rev-vdW-DF2 run on CuCoTe3 (C2/m, no. 12), (001) in-plane biaxial strain of -1% finished: unit cell dimension a = 6.641 angstrom, b = 3.839 angstrom, cell parameter along the c axis = 17.28 angstrom, D_calc = 7.683 g/cm^3, mean nearest-neighbour (NN) spacing = 2.571 angstrom, shortest bond length from Co to its first coordination sphere = 2.337 angstrom
GGA-PBEsol run on NdFeO3 (Pm-3m), at 5 GPa (remark: not the ground state) finished: V/N = 10.4 A^3/atom [experiment: NdFeO3 (Pnma) at ambient pressure: volume 11.82 Å³/atom (293 K, diffraction)]
r2SCAN meta-GGA run on CrSi (P63/mmc), spins alternating (11-20) planes finished: electronic density of states near the Fermi level (within about 0.4 eV) = 0.586 states/eV per atom, largest on-site spin moment = 2.376 μB
GLLB-SC run on ordered BeI1.25Br0.75 (P1, no. 1) (remark: doubtful) finished: harmonic average of the effective mass of holes over crystal directions = 3.127 mₑ
GGA-PBEsol run on Ge2BiSb3Te8 (Cm), -2.4% uniaxial strain along [100] finished: unit cell dimension a = 13.06 angstrom, b = 6.019 angstrom, cell parameter along the c axis = 12.26 angstrom, D_calc = 6.547 g/cm^3, mean nearest-neighbour (NN) spacing = 2.817 angstrom, shortest bond length from Ge to its first coordination sphere = 2.718 angstrom
PW91 run on CdLi2SiTe4 (I-4, no. 82), [100]–[001] shear strain: +6.75% (remark: doubtful) finished: average electron effective mass = 0.61 mₑ
GGA-PBE run on CuAuO (Cmme, no. 67) (remark: doubtful: the gap is so narrow that the bands may be inverted) finished: harmonic average of the effective mass of holes over crystal directions = 0.280 mₑ
GGA-PBEsol run on InGa2N3 (P3m1) finished: unit cell dimension a = 3.290 angstrom, cell parameter along the c axis = 8.130 angstrom, D_calc = 6.455 g/cm^3, mean nearest-neighbour (NN) spacing = 1.968 angstrom, shortest bond length from N to its first coordination sphere = 1.916 angstrom, maximum distance from N to its first-shell neighbors = 2.165 angstrom
PW91 run on Ge2Sb2S5 (P-3m1, no. 164), with the lattice vectors of Ge2Ga2S5 (remark: doubtful) finished: electronic density of states near the Fermi level (within about 0.2 eV) = 0.046 states/eV per atom
MACE-MPA-0 (machine-learned potential) run on ordered PbSe0.5Te0.5 (P4mm, no. 99), -1% strain applied along the [001] axis finished: strain energy Es = 0.634 meV/atom, σ (uniaxial, tension positive) = -0.620 GPa
PBE+D3(BJ) run on ordered WSe1.25Te0.75 (Pm, no. 6) finished: V/N = 21.6 A^3/atom
revPBE run on barium fluosilicate (P2/m, no. 10) (remark: doubtful: it includes the strain energy of another functional's geometry) finished: heat of formation = -2.45 eV atom⁻¹ [experiment: BaSiF6 (R-3m): formation enthalpy -2894 kJ/mol (298 K)]
CHGNet 0.3.0 (machine-learned potential) run on Ti3MoCN (Imm2), -1.5% uniaxial strain along [010] finished: strain energy Es = 2.050 meV/atom, σ (uniaxial, tension positive) = -3.680 GPa
SevenNet-0 (machine-learned potential) run on ilmenite-type MgGeO3 (R-3) finished: VRH shear modulus G = 83.78 GPa, polycrystalline Young's modulus (Hill) = 215.7 GPa, c11 = 325.0 GPa, c12 = 135.5 GPa, c13 = 85.67 GPa, c33 = 271.8 GPa
GGA-PBEsol run on AuAgHg2 (Pmm2), -1.5% biaxial strain in the (001) plane finished: unit cell dimension a = 3.012 angstrom, b = 4.671 angstrom, cell parameter along the c axis = 5.303 angstrom, D_calc = 15.72 g/cm^3, mean nearest-neighbour (NN) spacing = 2.907 angstrom, shortest bond length from Ag to its first coordination sphere = 2.903 angstrom
PBE+D3(BJ) run on WSSe (R3m, no. 160) finished: V/N = 18.5 A^3/atom
GGA-PBEsol run on YSc4GaN6 (P4mm), -2% uniaxial strain along [001] finished: calculated energy band gap = 0.00 eV
GGA-PBE run on ordered Cd0.5Zn0.5SiO3 (R3, no. 146), uniaxial [1-100] strain of +3%, laterally clamped finished: average electron effective mass = 0.31 mₑ
rev-vdW-DF2 run on ordered W0.5Mo0.5S2 (P-6m2, no. 187), +2% strain applied along the [11-20] axis finished: average strain perpendicular to the loading direction = -0.403 %
PET-OMAD-S (machine-learned potential) run on ScAuSe2 (P3m1, no. 156), (11-20) biaxial strain, ε∥ = +2.4%, ε⊥ = 0 finished: min. optical phonon freq. at Γ (imag. as negative) = 57.83 cm⁻¹
GGA-PBEsol run on GaNi3Mg2 (R-3m, no. 166), +3% strain applied along the [1-100] axis finished: electronic density of states near the Fermi level (within about 0.2 eV) = 0.469 states/eV per atom, strain energy Es = 6.279 meV/atom, σ (uniaxial, tension positive) = 5.046 GPa
DFT-LDA run on CoTiLa2O6 (Fm-3m, no. 225) finished: magnetization M = 0.10 μ_B/atom
GGA-PBE run on HfPt2S6 (C2/m) finished: harmonic average of the effective mass of holes over crystal directions = 1.091 mₑ
PBE+D3 run on ordered Sr3Si0.5Ge0.5O (Pmma, no. 51), Pmma site ordering, fraction of unlike pairs = 33% (remark: doubtful: it includes the strain energy of another functional's geometry) finished: heat of formation = -1.41 eV atom⁻¹